[GGA-PBEsol] antifluorite Na₂Te, uniaxially strained by -3% along [001]: V/N = 31.4 Å³ per atom; vs experiment: unstrained Na2Te (Fm-3m): volume 32.60 Å³/atom (diffraction)
[PBEsol on HSE06 bands + spin-orbit coupling] AlInN₂ [P3m1]: μ_h (⊥ c, 300 K) = 44.55 cm2/V·s, out-of-plane (c-axis) hole mobility at 300 K = 15.44 cm2/V·s, average μ_h in the strain plane at 300 K = 44.55 cm2/V·s, hole mobility μ_h normal to the plane of strain at 300 K = 15.44 cm2/V·s
[GGA-PBEsol] K3AgBr4 [Pm-3m]: average electronic part of the relative permittivity = 3.464, n_∞ (orientational average) = 1.861, extraordinary minus ordinary refractive index = 0.000
[PET-OMAD-S (machine-learned potential)] TiSi₃Ru₄ [Im3̄m]: S-wave velocity of the polycrystalline material = 3.798 km s⁻¹, Θ_D (elastic) = 541.0 K